r²SCAN+rVV10 gives Li2PtSe3 [C2/m] a cell volume per atom of 18.9 Å^3/atom.

HSE06 gives RbCu3Se2 [P-3m1] a cell volume per atom of 29.0 Å^3/atom.

r²SCAN predicts that Ca3C3S [P21] has a cell volume per atom of 17.1 Å^3/atom.

When KLi6BiO6 (R-3m) is measured, the volume is 10.65 Å³/atom (293 K, diffraction). HSE06 predicts that KLi6BiO6 [R-3m] has a cell volume per atom of 10.5 Å^3/atom.

PBEsol gives MgPd5In3Si [R3m] a cell volume per atom of 16.2 Å^3/atom.

PBE gives LiAgSn2Te3 [R3m] a cell volume per atom of 29.4 Å^3/atom.

r²SCAN+rVV10 gives KSrBiBr2 [P4/nmm] a cell volume per atom of 32.7 Å^3/atom.

r²SCAN gives Mn13ZnSi21P [C2] a cell volume per atom of 11.7 Å^3/atom.

Experimentally, CaIn2P2 (P63/mmc) has a volume of 24.39 Å³/atom (90 K, diffraction). r²SCAN+rVV10 predicts that CaIn2P2 [P63/mmc] has a cell volume per atom of 24.5 Å^3/atom.

r²SCAN predicts that PdAu2 [C2/m] has a cell volume per atom of 16.7 Å^3/atom.

r²SCAN+rVV10 predicts that SrHg2O2 [C2/m] has a cell volume per atom of 21.0 Å^3/atom.

r²SCAN+rVV10 gives CsSmSe2 [R-3m] a cell volume per atom of 33.4 Å^3/atom.

PBE predicts that MgZnO2 [I41/amd] has a cell volume per atom of 9.9 Å^3/atom.

r²SCAN gives LaCuSn3 [I4mm] a cell volume per atom of 25.2 Å^3/atom.

r²SCAN gives ThAuSn [P63mc] a cell volume per atom of 25.2 Å^3/atom.

r²SCAN gives Sc2(CN2)3 [C2/m] a cell volume per atom of 13.7 Å^3/atom.

r²SCAN+rVV10 gives ZnGeSbP [Cc] a cell volume per atom of 23.5 Å^3/atom.

Measurements on SnS (Pnma) find a volume of 24.54 Å³/atom (diffraction). vdW-DF3-opt2 predicts that alpha-tin(II) sulfide [Pnma] has a cell volume per atom of 24.4 Å^3/atom.

PBEsol predicts that CoZnSn2 [P-3m1] has a cell volume per atom of 18.4 Å^3/atom.

r²SCAN predicts that HfZr3 [P63/mmc] has a cell volume per atom of 23.2 Å^3/atom.

r²SCAN+rVV10 predicts that ThCr2Si2-type SrPd2Sb2 has a cell volume per atom of 23.4 Å^3/atom.

r²SCAN predicts that Ho5Ru2Cu3 [R-3m] has a cell volume per atom of 19.6 Å^3/atom.

r²SCANh predicts that KNa2BP2 [C2/m] has a cell volume per atom of 25.4 Å^3/atom.

HSE06 predicts that LiSbSe2 [Fdd2] has a cell volume per atom of 23.6 Å^3/atom.